According to vdW-DF-C09, MgZnO2 [P63mc] (at 3 GPa) has a volume of 11.8 Å³/atom.

According to r2SCAN, GaAgC4N4 [P-43m, #215] has a density of 1.988 g/cm³, a mean distance to the nearest neighbour of 1.341 Å, a lattice constant a of 6.173 Å and a mean distance from the Ga site to its 4 nearest neighbours of 1.954 Å.

According to LDA, Pb5SSe2Te2 [R3m] has a formation energy of -0.47 eV/atom.

At the PET-OMat-S (machine-learned potential) level, Ba2GeTe4 [P21/m, #11] shows a volume of 39.6 Å³/atom.

According to PET-OMAD-S (machine-learned potential), BiIn2Pt4Ti4Sb [I-4, #82] (+4.5% axial strain along [110] at fixed cross-section) has an energy relative to the unstrained cell of 25.07 meV/atom and a uniaxial stress, positive in tension of 8.671 GPa.

At the r2SCAN level, Ba3B2Ti3O12 [P-62m] (+0.8% biaxial strain in the (0001) plane) shows an energy relative to the unstrained cell of 1.368 meV/atom and a mean in-plane stress, positive in tension of 2.102 GPa.

According to PBEsol, TeO2 [C2, #5] ((100) biaxial strain, ε = -3%) (remark: doubtful: it relaxed to a cell whose proportions differ from the given one's by over 8%) has a static dielectric constant of 21.0. When unstrained TeO2 (P41212) is measured, the static permittivity is 23.4 (single crystal, 298 K).

At the r2SCAN+rVV10 level, Ge2TiCl8 [C2/m, #12] (remark: doubtful) shows a mean electron effective mass of 1.21 m_e.

According to PET-OMat-S (machine-learned potential), CuAu2Pt [Cmmm, #65] (remark: without LO-TO splitting) has a highest zone-center phonon frequency of 189 cm-1.

At the r2SCAN level, tetragonal SiS2 [I-42d] (+1% uniaxial strain along [100]) shows a volume of 22.4 Å³/atom. Experiment gives unstrained SiS2 (I-42d) a volume of 21.34 Å³/atom (diffraction).

According to optB88-vdW, Ti3WN2 [Imma] has a volume of 12.3 Å³/atom.

According to PET-OMAD-S (machine-learned potential), In4ZnN4S [R3m, #160] ((0001) biaxial strain, ε = +1%) has an energy relative to the unstrained cell of 2.331 meV/atom and a mean in-plane stress, positive in tension of 2.279 GPa.

According to HISS, Cu3Rb2KAsP [R3m, #160] has a longitudinal speed of sound in a polycrystal of 2.944 km/s, a transverse speed of sound in a polycrystal of 1.387 km/s and an elastic Debye temperature of 155.8 K.

According to PET-MAD-S 1.6 (machine-learned potential), RhAsS [P213, #198] has a volume of 16.3 Å³/atom.

At the LDA (VWN) level, PtB [I4/mmm, #139] shows a density of states within about 0.2 eV of the Fermi level of 0.095 states/eV per atom.

At the PBEsol level, GaAgRbF6 [C2, #5] (remark: doubtful: the average over energy may be far from the value at the Fermi level itself, and can even change the other way) shows a density of states within about 0.2 eV of the Fermi level of 0.625 states/eV per atom.